DFT results

Q: What does hybrid DFT (HSE06) give for Cd6Cu in R-3?
A: The average volume per atom is 20.7 Å3/atom.

Q: What does DFT (PBEsol) give for La6IrO12 in R-3 (under biaxial strain of +1% in the (0001) plane)?
A: The strong-absorption edge at α = 10 × 10⁴ cm⁻¹ is 1.464 eV, the R(589 nm) is 19.73 %, the index of refraction n for 589 nm light is 1.944, the imaginary refractive index (589 nm) is 1.010, the index of refraction n for 193 nm light is 2.437 and the imaginary refractive index (193 nm) is 0.990.

Task: estimate the rVV10 result for V3Mn4Ga in Pmmm (remark: doubtful).
Answer: lowest optical phonon frequency at Γ (imaginary shown as negative) 132.7 cm^-1

Task: estimate the PET-MAD-S 1.6 (machine-learned potential) result for BaYCu2Sn2 in P-3m1.
Answer: GH 31.59 GPa, modulus of elasticity (Hill average) 79.25 GPa, elastic tensor component C11 115.9 GPa, elastic tensor component C12 24.97 GPa, elastic tensor component C13 38.32 GPa and elastic tensor component C33 63.07 GPa

Task: estimate the mBJ result for Ge5S2SeTe2 in C2/m.
Answer: computed energy gap 0.37 eV

Q: What does rev-vdW-DF2 give for BiAsSb2S3Te3 in Pm?
A: The R(589 nm) is 64.84 %, the index of refraction n for 589 nm light is 5.074, the imaginary refractive index (589 nm) is 4.564, the index of refraction n for 193 nm light is 1.193 and the imaginary refractive index (193 nm) is 1.440.

Q: What does DFT (PBEsol) give for Ga4B3As7 in R3m?
A: The formation energy from the elements is 0.01 eV atom⁻¹.

Task: estimate the rVV10 result for HfZrVTe6 in Cm (spins alternating (010) planes).
Answer: magnetic moment 0.00 μB/atom

Task: estimate the SevenNet-0 (machine-learned potential) result for MgCd3ZnS3Se2 in P1 (ordering with P1 symmetry, 47% of pairs unlike).
Answer: average volume per atom 25.6 Å3/atom

Task: estimate the DFT (r2SCAN) result for Co2Pt2Ni3Al7 in P4/mmm (under biaxial strain of -1% in the (001) plane).
Answer: computed energy gap 0.00 eV

Q: What does r2SCAN+D3(BJ) give for AgF2 in Cmce (under biaxial strain of +1.5% in the (010) plane)?
A: The average volume per atom is 14.1 Å3/atom.
Experiment gives unstrained AgF2 (Pbca) a volume of 13.80 Å³/atom (diffraction).

Q: What does r2SCAN+D3(BJ) give for CuF3 in C2/m?
A: The maximum site-projected spin moment is 1.124 Bohr magnetons and the median photon energy of the optical transitions is 3.581 eV.

Task: estimate the PET-OMat-S (machine-learned potential) result for Rb2NaFeBr6 in Fm-3m (at the lattice parameters of Cs2NaFeBr6).
Answer: compression modulus 16 GPa

Q: What does SCAN+rVV10 give for Ga4Al3N3Sb4 in R3m?
A: The average DOS within approximately ±0.4 eV of the Fermi level is 0.241 states/eV per atom.

Task: estimate the DFT (r2SCAN) result for LuCuO3 in Pbcm.
Answer: lattice constant a 3.673 Å, unit cell dimension b 12.10 Å, lattice parameter c 5.243 Å, calculated density 8.170 g/cm^3, mean NN distance 1.907 Å and shortest Lu–X distance (X in the first shell) 2.252 Å

Q: What does hybrid DFT (HSE06) give for Li2AuTaSe2S2 in Fmm2?
A: The effective mass of electrons is 0.37 m0.

Task: estimate the r2SCAN+rVV10 result for Ti2Co3NiAl10 in Amm2.
Answer: average DOS within approximately ±0.4 eV of the Fermi level 0.416 states/eV per atom

Task: estimate the DFT (r2SCAN) result for V5Ge3 in P6_3/mcm (under biaxial strain of +3% in the (0001) plane) (remark: doubtful).
Answer: lattice strain Δd/d0 of the (0001) planes -0.522 %

Task: estimate the r2SCAN+rVV10 result for Mo3WO12 in Cm (+2% biaxial strain in the (001) plane) (remark: doubtful).
Answer: harmonic average of the effective mass of holes over crystal directions 1.828 m0

Q: What does MACE-MPA-0 (machine-learned potential) give for BaAg2PbSSe3 in Cm?
A: The formation energy from the elements is -0.62 eV atom⁻¹.

Q: What does AM05 give for ScAu2Ga7 in I4/mmm?
A: The computed energy gap is 0.00 eV.

Task: estimate the EAM (force field) result for PtAg3 in P6_3/mmc (relaxed from Cmcm) (remark: without LO-TO splitting).
Answer: maximum zone-center phonon frequency (no LO-TO splitting) 184 cm^-1

Task: estimate the DFT (r2SCAN) result for NbCu2Al in P4/mmm.
Answer: average DOS within approximately ±0.2 eV of the Fermi level 0.582 states/eV per atom and mean Fermi speed 5.162 10⁵ m/s

Q: What does hybrid DFT (HSE06) give for VCd3 in Pm-3m?
A: The magnetic moment is 0.86 μB/atom.